Mg2Zn3O5 in R3m, +0.8% biaxial strain in the (0001) plane
functional: PBEsol
volume per atom: 12 A^3/atom

GeSi3O8 in C2, at 16 GPa
functional: SevenNet-l3i5 (machine-learned potential)
volume per atom: 11 A^3/atom

TaNbCo6 in P-6m2
functional: PBEsol
volume per atom: 12 A^3/atom

rutile TiO2, -1.6% uniaxial strain along [001]
functional: PBE+D3(BJ)-ATM
volume per atom: 10 A^3/atom
experiment: unstrained TiO2 (P42/mnm): volume 10.38 Å³/atom (diffraction)